DFT results

monoclinic YScIn2Al8N12 [Cm, No. 8] | PBE | density 4.245 g/cm³ | mean distance to the nearest neighbour 1.948 Å | lattice constant a 11.79 Å | lattice constant b 9.931 Å | lattice constant c 5.696 Å | β of the conventional cell 118.8 °
Ge3CSi12 [Pm] | PBEsol | density 3.083 g/cm³ | mean distance to the nearest neighbour 2.244 Å | lattice constant a 6.551 Å | lattice constant b 3.778 Å | lattice constant c 12.53 Å | β of the conventional cell 100.0 °
trigonal Hf2TiS3Se3 [P3m1, No. 156], chlorine-for-selenium substitution (site 1 of 3), 1 out of 12 | PBE+D3(BJ) | net spin moment of the cell 0.995 μB | largest spin moment on one atom 0.269 μB
monoclinic Sn2GeSiO8 [P2/m, No. 10] | rigid-ion Morse (force field) | bulk modulus 253 GPa
ZrGeO4 [I41/a], (001) surface, 10.5 Å film | PBEsol | ionization energy 7.56 eV
monoclinic titanium vanadium tantalum oxide (TiV2TaO8) [Pm, No. 6] | PBEsol | net magnetic moment 0.25 μB/atom
rhombohedral gallium indium oxide (GaInO3) [R-3, No. 148], (10-11) surface plane, 8.6 Å thin film | PBE | electron affinity 5.15 eV
monoclinic indium gallium aluminum phosphide (InGa2AlP4) [Cm, No. 8], (010) surface plane, 5.9 Å thin film | PBEsol | mean distance to the nearest neighbour 2.353 Å | distance between the film's outermost nuclei 4.484 Å | shortest distance between two atoms 2.297 Å
tetragonal zinc chromite [I41/amd, No. 141], neutral vacancy on the zinc sublattice, 28-atom supercell | r2SCAN | net spin moment of the cell 0.000 μB | largest spin moment on one atom 2.338 μB
orthorhombic K4HfCS6 [Imm2, No. 44] | PBEsol | computed band gap 1.84 eV
MgCdZr2Ni4In2 [Amm2] | r2SCAN | formation energy -0.26 eV/atom
zinc-blende GaP [F-43m], neutral Ga interstitial, 32-atom cell, Ga-rich | SevenNet-l3i5 (machine-learned potential) | formation energy 2.42 eV
Pt3Ni4 [C2/m], (100) surface, 5.3 Å film | PBE | density of states within about 0.2 eV of the Fermi level 1.822 states/eV per atom | spin polarisation near the Fermi level -69.19 % | largest spin moment on one atom 0.867 μB
W4TeSe7, sheet | HSE06@PBE (remark: doubtful) | ionization energy 4.96 eV
cubic Li-Lu-In compound Li2LuIn [Fm-3m, No. 225], (110) surface plane, 9.6 Å thin film | rev-vdW-DF2 (remark: doubtful: it includes the strain energy of another functional's geometry) | surface energy 1.04 J/m2
tetragonal V2CN [P4/mmm, No. 123], (110) surface plane, 10.3 Å thin film | LDA | density of states within about 0.2 eV of the Fermi level 0.655 states/eV per atom
monoclinic tungsten molybdenum aluminum nitride (WMo2AlN4) [Cm, No. 8], (010) surface plane, 7.7 Å thin film | PET-OMat-S (machine-learned potential) | surface energy 1.20 J/m2
rhombohedral magnesium platinum oxide (Mg2Pt3O8) [R-3m, No. 166], (0001) surface plane, 4.8 Å thin film | PBE (remark: doubtful: it includes the strain energy of another functional's geometry) | surface energy 0.99 J/m2
stishovite (silicon(IV) oxide), (101) surface plane, 6.8 Å thin film | BKS (force field) | surface energy 3.65 J/m2; vs experimental value: SiO2 (amorphous): mean surface energy = 0.259 J/m² (296 K, surface enthalpy, dried precipitated silica gel, heat of solution calorimetry)
trigonal magnesium zinc oxide (Mg2ZnO3) [P-3m1, No. 164], antimony-for-zinc substitution, 1 out of 6 | HSE06 (remark: doubtful) | net spin moment of the cell 0.500 μB | largest spin moment on one atom 0.032 μB
tetragonal Ti-Ni-Cu compound TiNiCu [I4mm, No. 107], (110) surface plane, 8.9 Å thin film | MACE-MPA-0 (machine-learned potential) | surface energy 1.70 J/m2
orthorhombic Ru-Pt compound Ru5Pt [Pmmn, No. 59] | r2SCAN | computed band gap 0.00 eV
monoclinic scandium indium aluminum nitride (ScIn2Al3N6) [Cm, No. 8] | PBE | shear modulus (Hill average) 69.78 GPa | Young's modulus (Hill average) 182.1 GPa | highest zone-centre vibration of the computed cell 715.7 cm⁻¹ | Poisson's ratio (Hill average) 0.305 | longitudinal speed of sound in a polycrystal 7.279 km/s | transverse speed of sound in a polycrystal 3.856 km/s
tetragonal lithium silver niobium sulfide (Li2AgNbS4) [P-42m, No. 111] | PBEsol | lattice constant a 6.053 Å | lattice constant c 5.806 Å
tetragonal hafnium cobalt nickel silicide (HfCoNiSi2) [I-4m2, No. 119], neutral silicon antisite on the cobalt site, 25-atom supercell | PBEsol | mean outward shift of the defect site's first shell of neighbours 0.141 Å | largest shift of a host atom 0.142 Å
tetragonal Ga3AsN2 [I-4m2, No. 119] | MACE-MPA-0 (machine-learned potential) (remark: doubtful: it relaxed to a cell whose proportions differ from the given one's by over 8%) | formation energy -0.23 eV/atom
BaCl2 [P-62m], (10-10) surface, 13.9 Å film | PBEsol | ionization energy 6.86 eV
hexagonal molybdenum(IV) selenide [P63/mmc, No. 194], iron-for-molybdenum substitution, -2% (0001) epitaxial strain, dopant fraction 1/8 | PBE+D3(BJ) | net spin moment of the cell 2 μB | largest spin moment on one atom 1.835 μB
monoclinic ordered MoS1.5Se0.5 [Cm, No. 8], tantalum-for-molybdenum substitution (site 4 of 4), Ta doping level: 12.5% | LDA | computed widest gap near the Fermi level 0.505 eV | computed gap between filled and empty levels 0.000 eV; vs experimental value: MoS1.5Se0.5 (alloy, P63/mmc): optical gap = 1.79 eV (1 layer, photoluminescence)
trigonal Fe-Ni compound Fe2Ni [P-3m1, No. 164], (10-10) surface plane, 16.8 Å thin film | PW91 (remark: doubtful: it includes the strain energy of another functional's geometry) | surface energy 2.37 J/m2
delafossite AgRhO2 [R-3m, No. 166], (11-20) surface plane, 9.3 Å thin film | PBE | surface energy 1.20 J/m2
Mg4ZrSnSi2N8 [P1], neutral N vacancy (site 8 of 8), 32-atom cell | PBE (remark: doubtful: the moment doesn't fit the electron count, so bands are partly filled on this k-mesh) | computed widest gap near the Fermi level 1.829 eV | computed gap between filled and empty levels 0.000 eV